DFT results

formula	symmetry	system	theory	remark	result	measured
P1 Pd1 Sc1	P-62m	(10-10) facet, film 17.0 angstroms in thickness	r2SCAN+SOC	doubtful: it includes the strain energy of another functional's geometry	surface energy 1.77 J/m²	-
Cr3 Ru1 V4	Pmmm	neutral O at an interstitial site, calculated in a cell of 32 atoms	HSE12	-	density of states within about 0.4 eV of the Fermi level 0.383 states/eV per atom	-
Mo5 Nb2 W5	C2/m	-	SevenNet-0 (machine-learned potential)	-	bulk modulus 271 GPa	-
Cl6 Li1 Rb1 Sn1	P312	(11-20) facet, film 9.7 angstroms in thickness	r2SCAN+D3(BJ)	-	ionization energy 6.86 eV	-
potassium tritelluride	Pnma	-	HSE06	-	lattice constant a 16.13 Å; lattice constant b 10.26 Å; lattice constant c 4.731 Å	a = 15.938, b = 10.097, c = 4.686 Å (diffraction, on the paper's own axes)
Hf3Cu	P4/mmm	(110) surface, 11.0 Å film	r2SCAN	-	mean distance to the nearest neighbour 2.792 Å; distance between the film's outermost nuclei 8.783 Å; shortest distance between two atoms 2.679 Å	-
Al1 Au1 S2	P42/m	(101) facet, film 12.5 angstroms in thickness	PBEsol	-	surface energy 0.39 J/m²	-
Al3 Ni1 Pt1 Rh1	I4/mmm	-	PBEsol	-	calculated band gap 0.00 eV	-
β-Al2TiO5	Cmcm	-	PBE0-1/3	-	calculated widest gap near the Fermi level 6.518 eV; calculated gap between filled and empty levels 6.518 eV	-
Nb1 Rb2 Se8 Ta1 Tl4	P-42m	-	PBEsol	-	formation energy -0.71 eV per atom	-
Cu3 O5 Sr2	Cmmm	-	r2SCAN+D3(BJ)	-	volume 12.9 Å³ per atom	-
Mo2 S6 Ti1	Cm	-	r2SCAN+D3(BJ)	-	formation energy -1.14 eV per atom	-
Ca1 P2 Pd4	P42/mnm	(001) facet, film 9.2 angstroms in thickness	HISS	-	calculated band gap 0.00 eV	-
Co2 Ir2 Ru1	-	(0001)-cut slab, thickness t ≈ 10 Å (ordered-cell indices), Rh substitution at the outermost Ir sites	PBEsol	-	spin polarisation near the Fermi level -23.50 %; largest spin moment on one atom 1.645 μB	-
Cl3 Cu4 I1	P-43m	-	LDA	-	longitudinal speed of sound in a polycrystal 3.912 km/s; transverse speed of sound in a polycrystal 1.479 km/s; elastic Debye temperature 184.2 K	-
EuPdP	P63/mmc	(11-20) surface, 4.1 Å film	PBEsol	doubtful	density of states within about 0.2 eV of the Fermi level 2.120 states/eV per atom	-
Al2Ga2PSb3	Amm2	-	MACE-MPA-0 (machine-learned potential)	-	volume 27.3 Å³ per atom	-
paraguanajuatite (bismuth selenide)	-	Bi-site vanadium, substituted fraction x = 1/14	HISS	-	net spin moment of the cell 2 μB; largest spin moment on one atom 2.039 μB	-
Co3 Si1	P63/mmc	Si-site Ti, substituted fraction x = 1/6	HSE06	-	substitution energy 0.45 eV	-
CsCrVCl6	P312	(11-20) surface, 6.2 Å film	PBEsol	-	magnetic moment 0.67 μB per atom	-
Pb6 S2 Se1 Te3	Pmmm	-	PBEsol	-	formation energy -0.43 eV per atom	-
Ag1 As4 Cu7 Sr2	C2/m	two solute atoms near each other	LDA	doubtful: it includes the strain energy of another functional's geometry	interaction energy of the pair (negative for attraction) -0.004 eV	-
As5 B1 Ga2 In2	I-4m2	(100) facet, film 4.0 angstroms in thickness	HSE06	-	calculated smallest direct gap 1.245 eV	-
Ag5 Cu2	I4/mmm	neutral Ag vacancy defect (site 3 of 3), 35-atom supercell, Ag-rich conditions	vdW-DF-cx	doubtful: it includes the strain energy of another functional's geometry	formation energy 1.22 eV	-
Hf4 Se6 Te4 Zr1	P3m1	neutral O at an interstitial site, calculated in a cell of 45 atoms	r2SCAN+D3(BJ)-ATM	-	density of states within about 0.4 eV of the Fermi level 0.163 states/eV per atom	-
Sn1 Ti3	Pm-3m	Ti-site Mg, substituted fraction x = 1/24	HSE12	-	density of states within about 0.4 eV of the Fermi level 0.743 states/eV per atom	-
arsenic triselenide	Pnma	-	PBEsol	-	formation energy -0.11 eV per atom	As2Se3 (phase not stated): formation enthalpy = -24.5 kcal/mol (298 K)
La2Au4AgGe3	P-4m2	neutral Au vacancy (site 3 of 3), 30-atom cell	MVS	-	density of states within about 0.4 eV of the Fermi level 0.387 states/eV per atom	-
CaTi2Ir3	P4/mmm	neutral Ca vacancy, 54-atom cell	r2SCAN	-	density of states within about 0.4 eV of the Fermi level 0.488 states/eV per atom	-
Co1 H6 K2 Mg1	P-3	neutral Li at an interstitial site, 30-atom supercell, referenced to the pure elements	PBEsol	-	formation energy 0.74 eV	-
Al5 Ru6 Ti1	Cmmm	(010) facet, film 19.0 angstroms in thickness	PET-MAD-S 1.6 (machine-learned potential)	-	surface energy 2.36 J/m²	-
V3W5	P4/mmm	(110) surface, 8.7 Å film	r2SCAN	-	surface energy 3.28 J/m²	-